HSE predicts that AlPS4 [P-42c] has a V/N of 28.9 Å³/atom. Experiment gives AlPS4 (P222) a volume of 23.99 Å³/atom (diffraction). r²SCAN predicts that a (111)-oriented Y2Ir surface [Fm-3m] has a workfunction of 2.64 eV. r²SCAN predicts that Mg2ZnO3 [Cmcm] has a V/N of 9.4 Å³/atom. r²SCAN gives the (111) surface of CaCu7O12 [Im-3] a surface energy σ of 1.26 J/m^2. r²SCAN predicts that a neutral V_Cu center in RhCu7Al6 [P3m1] has a change in total supercell magnetisation on introducing a vacancy of 0.00 Bohr magnetons. r²SCAN predicts that TiNb3Al8 [P4/mmm] (remark: the magnetic order is undecided) has a maximum on-site magnetic moment of 0.38 Bohr magnetons, a μ_0M_s of 0.01 T, a magnitude of the spin polarization at the Fermi level of 12 % and an E(lowest non-FM order) − E(FM) of 0.0 meV per magnetic atom. r²SCAN gives double perovskite Sr2NdSbO6 a formation energy of -2.85 eV atom⁻¹. r²SCAN+U+rVV10 predicts that Cu7RuV8O32 [C2/m] (remark: the magnetic order is undecided) has a net spin moment of 0.02 μB per atom. HSE gives K2ZrO2(O2) [C2/c] a computed E_g^dir of 5.41 eV. r²SCAN gives Sc2O2Se [Pnma] a bulk modulus of 109 GPa. r²SCAN gives Ca4NbO4 [I4/mmm] a computed band gap of 0.00 eV. r²SCAN+U predicts that Fe11Ti(PO4)8 [P-1] has a V/N of 11.7 Å³/atom.